Simulation summary

formula	symmetry	system	method	remark	result	experimental value
(010)-oriented monoclinic Ni$_2$Cu$_3$Al$_5$ surface	No. 8	6.0 Å film	PW91	-	E$_{vac}$ − E$_F$ 4.53 eV	-
Hf2N2S	P63/mmc	-	PET-OMAD-S (machine-learned potential)	-	ΔH$_f$ -1.90 eV per atom	-
(001)-oriented C54 TiSi$_2$ surface	No. 70	4.2 Å film	r2SCAN	-	surface formation energy 1.91 J/m^2	-
NbMoSe4	P-6m2	neutral Nb-on-Mo antisite, 24-atom cell, from the pure elements	PBE+rVV10L	doubtful: it includes the strain energy of another functional's geometry	defect formation energy -0.51 eV	-
(100)-oriented tetragonal In$_3$P$_2$Sb surface	No. 119	4.4 Å film	r2SCAN+D3(BJ)	doubtful: it includes the strain energy of another functional's geometry	surface formation energy 0.57 J/m^2	-
(001)-oriented B1 NaBr surface	-	11.9 Å film	r2SCAN	-	ionization potential 6.70 eV	-
monoclinic Al$_{12}$As$_9$SbP$_2$	No. 6	neutral $\mathrm{V_{As}}$ (site 1 of 6), 24-atom cell	HSE06	doubtful	calculated largest E$_g$ near the Fermi energy 0.489 eV; total magnetic moment per cell 0.500 μ_B; largest local magnetic moment (spin contribution) 0.071 μ_B	-
trigonal TaNbC	No. 156	-	PBEsol	-	DOS within ~0.4 eV of E$_F$ 0.386 states/eV per atom; VRH shear modulus G 128.2 GPa; polycrystalline Young's modulus (Hill) 329.3 GPa; C$_{11}$ 465.0 GPa; C$_{12}$ 159.0 GPa; C$_{13}$ 138.5 GPa	-
hexagonal AlVC$_2$	No. 186	-	PBEsol	-	bulk modulus B$_0$ 166 GPa	-
Cu	-	(001) thin film, about 14 Å thick, with Ru for the outermost Cu	r2SCAN+rVV10	doubtful	DOS within ~0.2 eV of E$_F$ 0.719 states/eV per atom	-
1T'-MoTe$_2$	-	ultrathin sheet, 1 layer	LDA	-	E$_{vac}$ − E$_F$ 4.70 eV	MoTe2 (1T' (monoclinic), P21/m): work function 4.5 eV (film, UPS)
(11$\bar{2}$0)-oriented trigonal In$_3$NAs$_2$ surface	No. 156	8.1 Å film	PBE	-	E$_{vac}$ − E$_{CBM}$ 4.43 eV	-
(10$\bar{1}$0)-oriented trigonal MoCrC$_2$ surface	No. 164	4.9 Å film	PBEsol	doubtful	E$_{vac}$ − E$_F$ 4.65 eV	-
ZrAgZnC2	I-4m2	(100) surface, 6.1 Å film	PBE	doubtful	DOS within ~0.2 eV of E$_F$ 0.109 states/eV per atom	-
(11$\bar{2}$0)-oriented rhombohedral NaBiTe$_2$ surface	No. 160	10.5 Å film	PBE0@PBE	-	calculated minimum vertical band gap 2.200 eV	-
SnCuO2	P4mm	sheet, 2 layers	PBE+D3(BJ)	-	E$_{vac}$ − E$_F$ 5.12 eV	-
monoclinic ordered Ge$_{0.6}$Si$_{0.4}$	No. 8	$\mathrm{Sn_{Ge}}$ (site 6 of 6), 1 in 18	PET-MAD-S 1.6 (machine-learned potential)	-	substitution energy 0.50 eV	-
(0001)-oriented beta-Sn$_3$N$_4$ surface	-	3.5 Å film	r2SCAN	-	E$_{vac}$ − E$_{CBM}$ 4.73 eV	-
MgZn2O3	Cmc21	(100) surface, 4.9 Å film	WC	-	ionization potential 6.32 eV	-
2H-SnS$_2$	No. 164	$\mathrm{Sb_{Sn}}$, 1 in 9	r2SCAN	doubtful	calculated largest E$_g$ near the Fermi energy 0.413 eV	undoped SnS2 (P-3m1): band gap 2.34 eV (indirect absorption edge at 5-300 K)
anti-CdCl2-type Cs$_2$O	-	$\mathrm{F_{O}}$, under +2% of biaxial strain in the (0001) plane, 14.3% F	HSE06	doubtful: the k-mesh, or the interpolation on it, may be too coarse	calculated largest E$_g$ near the Fermi energy 0.875 eV; total magnetic moment per cell 1 μ_B	Cs2O (R-3m): band gap 2.1 eV (n-type, approximate)
monoclinic YSc$_5$N$_6$	No. 10	neutral $\mathrm{Y_{Sc}}$ (site 2 of 3), 24-atom cell	r2SCAN	-	avg. 1NN radial relaxation around the defect (+ outward, − inward) 0.058 Å; largest displacement magnitude among host-lattice atoms 0.060 Å	-
rhombohedral MoS$_2$	-	ultrathin sheet, 3 layers	PBEsol	doubtful	E$_{vac}$ − E$_{CBM}$ 4.40 eV	MoS2 (P63/mmc): electron affinity 4 eV
monoclinic W$_2$MoS$_5$Te	No. 8	neutral $\mathrm{V_{S}}$ (site 2 of 5), 27-atom cell, from the pure elements	PBE+D3(BJ)	-	defect formation energy 3.27 eV	-
cubic ordered Na$_{0.75}$Li$_{0.25}$H	No. 221	-	PBE	-	conduction-band effective mass 0.64 mₑ	-
cubic Ti$_4$C$_3$N	No. 221	-	PBEsol	-	DOS within ~0.4 eV of E$_F$ 0.227 states/eV per atom; VRH shear modulus G 207.9 GPa; polycrystalline Young's modulus (Hill) 499.3 GPa; maximum phonon frequency at Γ (simulation cell) 606.1 cm⁻¹; mixing energy relative to TiN and TiC in the Fm$\bar{3}$m structure -33.85 meV atom⁻¹; ν$_{VRH}$ 0.201	-
TaAsP	C2/m	(010) surface, 10.0 Å film	r2SCAN	-	calculated energy gap 0.00 eV	-
ZnS	-	(110) thin film, about 10 Å thick, with Se for the outermost S	HSEsol	-	ionization potential 6.38 eV	-
monoclinic FePS$_3$	No. 12	ultrathin sheet, 2 layers	rev-vdW-DF2	-	E$_{vac}$ − E$_F$ 5.44 eV	FePS3 (layered van der Waals crystal, C2/m): work function 4.9 eV ((001) face, UPS)
ZrTi3	P63/mmc	-	r2SCAN	-	DOS within ~0.2 eV of E$_F$ 0.985 states/eV per atom	-
rhombohedral TiSn$_3$S$_8$	No. 166	neutral $\mathrm{V_{Sn}}$, 24-atom cell, from the pure elements	SCAN	doubtful: it includes the strain energy of another functional's geometry	defect formation energy 2.19 eV	-
tetragonal CuInGeSe$_4$	No. 82	neutral $\mathrm{V_{In}}$, 35-atom cell, from the pure elements	r2SCAN	-	defect formation energy 3.55 eV	-